Calculated properties

Within r²SCAN, Rb$_{2}$SeCl$_{4}$I$_{2}$ (#87) is found to have a calculated E$_{g}$ of 1.81 eV.
Within vdW-DF, AgBiF4 (I41/amd) (remark: without LO-TO splitting) is found to have a highest-frequency Γ mode without LO–TO splitting of 388 cm-1.
ordered In$_{0.4}$Ga$_{0.2}$Al$_{0.4}$Sb (#44) was studied in GGA-PBEsol, where its transverse elastic wave velocity in the polycrystal equals 2.231 km/s and its θ$_{D}$ from the mean sound velocity equals 235.2 K.
When VO2 (low-temperature phase, P21/c) is measured, the highest zone-centre phonon is 710 cm⁻¹ (infrared-active, E perpendicular to a_m, infrared spectroscopy). Within SevenNet-0 (machine-learned potential), paramontroseite VO$_{2}$ (#62) (remark: doubtful: it relaxed to a cell whose proportions differ from the given one's by over 8%; without LO-TO splitting) is found to have a highest-frequency Γ mode without LO–TO splitting of 709 cm-1.
Within mTASK, K$_{2}$HgSe (#225) (remark: doubtful) is found to have a conduction-band effective mass of 0.60 m_0.
Within rVV10, ordered Sn$_{0.25}$Ge$_{0.75}$O (#107) is found to have a highest Γ-point phonon frequency of the simulation cell of 517.7 cm-1.
Within HSE, HfPtNiCu (F-43m) is found to have a density of states within about 0.2 eV of the Fermi energy of 0.469 states/eV per atom and a mean magnitude of the group velocity on the Fermi surface of 6.366 10⁵ m/s.
Co$_{2}$NbSi$_{3}$ (#115) was studied in r²SCAN, where its formation enthalpy equals -0.41 eV atom⁻¹.
TiTaV$_{2}$Ge$_{2}$ (#99) was studied in GGA-PBEsol, where its density of states within about 0.2 eV of the Fermi energy equals 0.449 states/eV per atom, its isotropic shear modulus μ (Hill approximation) equals 47.76 GPa, its VRH-averaged elastic modulus E equals 132.0 GPa, its elastic stiffness c11 equals 221.7 GPa, its elastic stiffness c12 equals 218.2 GPa and its elastic stiffness c13 equals 108.9 GPa.
ordered Ba$_{0.5}$Sr$_{0.5}$AgTeF (#99) was studied in HSE, where its calculated E$_{g}$ equals 2.31 eV.
In experiments on unstrained InSe (P63/mmc), the highest zone-centre phonon is 227 cm⁻¹ (micro-Raman at room temperature). beta-InSe (#194) (+0.5% [11$\bar{2}$0] uniaxial strain) was studied in rVV10 (remark: without LO-TO splitting), where its highest-frequency Γ mode without LO–TO splitting equals 211 cm-1.
In$_{2}$Ga$_{5}$Sb$_{7}$ (#160) was studied in r²SCAN, where its calculated density equals 5.537 g/cc, its nearest-neighbor distance averaged over all atoms equals 2.677 Å, its unit-cell edge length a equals 4.422 Å, its c-axis length equals 76.01 Å and its mean distance between the antimony site and the 4 closest atoms equals 2.711 Å.
Si4C3Ge (I-42m) (at 2.5 GPa) was studied in HSE, where its calculated E$_{g}$^dir equals 0.784 eV.
Within r²SCAN+SOC, ordered Hg$_{0.4}$Zn$_{0.6}$S$_{0.2}$Se$_{0.8}$ (#160) (+3.6% equibiaxial strain in (11$\bar{2}$0)) is found to have an E$_{strained}$ − E$_{unstrained}$ of 20.47 meV per atom and a mean in-plane stress σ$_{∥}$ (positive = tensile) of 3.641 GPa.
BiCu2Sn4 (R-3m) was studied in GGA-PBEsol, where its elastic stiffness c44 equals 24.12 GPa, its Poisson's ratio (Hill) equals 0.387, its polycrystalline longitudinal elastic wave velocity v$_{l}$ equals 3.315 km/s, its transverse elastic wave velocity in the polycrystal equals 1.421 km/s and its θ$_{D}$ from the mean sound velocity equals 166.8 K.
VCu2 (Immm) was studied in HSE, where its calculated E$_{g}$ equals 0.00 eV.
Sr2CaCo3Si6 (C2/m) was studied in r²SCAN, where its formation enthalpy equals -0.46 eV atom⁻¹.
Y$_{2}$PdSn$_{3}$ (#8) was studied in MACE-MPA-0 (machine-learned potential), where its B$_{0}$ equals 67 GPa.
Within DFT-LDA, RbTaSI$_{2}$Cl$_{2}$ (#5) is found to have a calculated E$_{g}$ of 1.47 eV.
Measurements on unstrained MgTe (phase not stated) find a band gap of 3.6 eV. MgTe (#225) (+1.5% equibiaxial strain in (001)) was studied in r²SCAN, where its calculated E$_{g}$ equals 0.82 eV.
Within HSE, Ti6PdPb (Pm-3) (remark: doubtful: the average over energy may be far from the value at the Fermi level itself, and can even change the other way) is found to have a density of states within about 0.2 eV of the Fermi energy of 0.268 states/eV per atom.
Within r²SCAN+D3(BJ), Ba$_{2}$Cd$_{2}$O$_{2}$SeTe (#156) is found to have a conduction-band effective mass of 0.24 m_0.
ScTiAg (#129) was studied in PBEsol+SOC, where its density of states within about 0.2 eV of the Fermi energy equals 1.056 states/eV per atom.
RuCuAl6 (Fm-3m) was studied in PET-OMAD-S (machine-learned potential), where its isotropic shear modulus μ (Hill approximation) equals 42.55 GPa, its VRH-averaged elastic modulus E equals 115.0 GPa, its elastic stiffness c11 equals 189.2 GPa, its elastic stiffness c12 equals 98.20 GPa, its elastic stiffness c44 equals 40.67 GPa and its Poisson's ratio (Hill) equals 0.351.
Ba$_{3}$GeSe$_{5}$ (#140) was studied in MACE-MPA-0+D3(BJ) (machine-learned potential), where its isotropic shear modulus μ (Hill approximation) equals 19.56 GPa, its VRH-averaged elastic modulus E equals 49.29 GPa, its elastic stiffness c11 equals 52.52 GPa, its elastic stiffness c12 equals 19.65 GPa, its elastic stiffness c13 equals 27.85 GPa and its elastic stiffness c33 equals 53.84 GPa.
Within GGA-PBEsol, Zr$_{2}$AlN (#166) (same cell size and shape as Ti$_{2}$AlN) is found to have a product of resistivity and electron mean free path in the ab plane of 14.82 10⁻¹⁶ Ω m² and a ρ$_{0}$ × λ (∥ c) of 16.80 10⁻¹⁶ Ω m².
Within PET-OMat-S (machine-learned potential), Ti2V3Ni (R-3m) is found to have an elastic stiffness c44 of 61.43 GPa, a Poisson's ratio (Hill) of 0.343, a polycrystalline longitudinal elastic wave velocity v$_{l}$ of 6.058 km/s, a transverse elastic wave velocity in the polycrystal of 2.960 km/s and a θ$_{D}$ from the mean sound velocity of 407.9 K.
SrGa$_{4}$O$_{7}$ (#15) (+0.8% [001] uniaxial strain) was studied in MACE-MPA-0+D3(BJ) (machine-learned potential) (remark: without LO-TO splitting), where its highest-frequency Γ mode without LO–TO splitting equals 766 cm-1.
Within HSE, calcite-type MgCO$_{3}$ (-3% [1$\bar{1}$00] uniaxial strain) is found to have a calculated E$_{g}$^dir of 7.583 eV.
Within GGA-PBEsol, GaAl2P3 (Imm2) is found to have a volume of 20.4 A^3/atom.
scheelite-type LuAsO$_{4}$ (same cell size and shape as LuVO$_{4}$) was studied in r²SCAN+D3(BJ)-ATM, where its lowest ω$_{opt}$(Γ) (< 0 if imaginary) equals 120.3 cm-1, its one-third of the trace of the high-frequency dielectric tensor equals 3.790, its directionally averaged long-wavelength refractive index equals 1.947 and its birefringence Δn (n$_{e}$ − n$_{o}$) equals -0.048.
Within SevenNet-0 (machine-learned potential), ordered Hg$_{0.75}$Zn$_{0.25}$S (#160) is found to have a volume of 25.3 A^3/atom.